Computed values

Q: What does r2SCAN+rVV10 give for an isolated sheet of epsilon-gallium telluride (3 ML)?
A: The ionization energy is 4.9 eV.
Measurements on GaTe (C2/m) find an ionisation energy of 4.95 eV.

Q: What does r2SCAN give for a neutral F vacancy in RbCaF3 (Pm-3m) (40-atom cell)?
A: The net spin moment of the cell is 1 μB and the largest spin moment on one atom is 0.029 μB.

Task: estimate the optB86b-vdW result for V3Bi2 (R-3m).
Answer: density of states within about 0.4 eV of the Fermi level 0.939 states/eV per atom

Q: What does LDA give for ordered ZrSi0.5Ge0.5 (100) (Pmn21) (9.6 Å thick)?
A: The density of states within about 0.2 eV of the Fermi level is 0.398 states/eV per atom.

Task: estimate the PBE result for AlNbO4 (aluminum niobate) (Cmc21).
Answer: highest zone-centre vibration of the computed cell 942.4 cm⁻¹

Task: estimate the PBEsol result for AuInSe2 (11-20) (R3m) (4.3 Å thick).
Answer: surface energy 0.1 J/m2

Task: estimate the HSE06 result for alpha-calcium hydride (010) (7.1 Å thick).
Answer: ionization energy 5.0 eV

Task: estimate the PBEsol result for the S_Cl defect (site 3 of 3) in Cs5RbCl6 (P-3m1) (1 out of 18) (remark: doubtful).
Answer: largest spin moment on one atom 0.812 μB

Task: estimate the PET-OMAD-S+D3(BJ) (machine-learned potential) result for Bi2InSbTe6 (Cm).
Answer: lowest optical phonon at the zone centre (negative if imaginary) 34.45 cm⁻¹

Task: estimate the PBEsol result for hexagonal tungsten mononitride (P-6m2).
Answer: density of states within about 0.4 eV of the Fermi level 0.505 states/eV per atom

Task: estimate the EAM (force field) result for NiCu5 (C2/m).
Answer: volume 12 Å³/atom

Q: What does PET-MAD-S 1.6+D3(BJ) (machine-learned potential) give for CdI2-type magnesium chloride?
A: The shear modulus (Hill average) is 15.62 GPa, the Young's modulus (Hill average) is 38.96 GPa and the Poisson's ratio (Hill average) is 0.247.

Q: What does r2SCAN+D3(BJ) give for 1T-vanadium disulfide (P-3m1)?
A: The formation energy is -1.1 eV/atom.

Q: What does Stillinger-Weber (force field) give for ordered Cd0.2Zn0.8S0.8Te0.2 (R3m)?
A: The lowest optical phonon at the zone centre (negative if imaginary) is 48.80 cm⁻¹.

Task: estimate the PBEsol result for the neutral V_Sb defect in zinc-blende indium antimonide (F-43m) (Sb-rich limit, 32-atom supercell) (remark: doubtful: it includes the strain energy of another functional's geometry).
Answer: formation energy 1.8 eV

Q: What does PBE give for a (11-20)-oriented surface of BiSb (bismuth antimonide) (R3m) (11.1 Å thick)?
A: The electron affinity is 4.2 eV.

Q: What does PET-OMat-S+D3(BJ) (machine-learned potential) give for In3Se2S (Cm) (remark: without LO-TO splitting)?
A: The highest zone-center phonon frequency is 286 cm-1.

Task: estimate the vdW-DF-cx result for ordered Ge0.5Si0.5O2 (110) (C2221) (15.2 Å thick).
Answer: ionization energy 8.2 eV

Q: What does PBEsol give for AlIn3GaP3As2 (Pm)?
A: The mean distance from In to its 4 nearest neighbours is 2.556 Å and the mean distance from Al to its 4 nearest neighbours is 2.425 Å.

Q: What does r2SCAN give for LiNO2 (Imm2)?
A: The theoretical band gap is 2.4 eV.

Task: estimate the GLLB-SC result for cubic BAs (F-43m).
Answer: theoretical band gap 1.8 eV
Experimentally, BAs (F-43m) has a band gap of 1.82 eV (cubic (zinc blende), single crystal, 300 K, UV-visible absorption).

Q: What does LDA give for Cl substituting for O (2-fold site) in PbTiO3 (Cmm2) (under -2.4% of biaxial strain in the (110) plane, 1 in 24) (remark: doubtful)?
A: The net spin moment of the cell is 0.100 μB and the largest spin moment on one atom is 0.016 μB.

Q: What does LDA give for Bi substituting for Se in Re2S3Se (Pm) (1 in 4) (remark: doubtful: it includes the strain energy of another functional's geometry)?
A: The substitution energy is 0.8 eV.

Q: What does HSE06@PBE give for a sheet of Ga2TeSe (R3m) (2 layers) (remark: doubtful)?
A: The electron affinity is 3.5 eV.

Task: estimate the PET-OMAD-S (machine-learned potential) result for HfNi2Si2 (100) (I4/mmm) (5.6 Å thick).
Answer: surface energy 2.3 J/m2

Q: What does PBE give for the (11-20) surface of SiGe (R-3m) (6.0 Å film, hydrogen-capped)?
A: The ionization energy is 4.8 eV.

Q: What does PBEsol give for a neutral Hf interstitial in Hf3N4 (Fd-3m) (28-atom cell)?
A: The largest shift of a host atom is 0.533 Å.

Task: estimate the HSEsol result for Ta substituting for Hf in monoclinic HfO2 (P21/c) (25% Ta).
Answer: theoretical widest gap near the Fermi level 3.683 eV, theoretical gap between filled and empty levels 1.077 eV, net spin moment of the cell 1 μB and largest spin moment on one atom 0.669 μB
Experimentally, undoped HfO2 (monoclinic, P21/c) has a band gap of 5.8 eV.

Task: estimate the PBE+D3(BJ) result for the neutral V_B defect in BP (boron phosphide) (Imm2) (32-atom supercell at -1.2% equibiaxial strain parallel to (110), B-rich growth conditions) (remark: doubtful: it includes the strain energy of another functional's geometry).
Answer: formation energy 4.1 eV

Task: estimate the PBEsol result for the (001) surface of alpha-MgH2 (P42/mnm) (13.5 Å film).
Answer: electron affinity 2.1 eV

Q: What does PBE give for MnZn (110) (Pm-3m) (6.2 Å thick)?
A: The work function is 4.7 eV.

Q: What does PET-OMAD-S (machine-learned potential) give for AgCuZn3 (P3m1) (remark: without LO-TO splitting)?
A: The highest zone-center phonon frequency is 238 cm-1.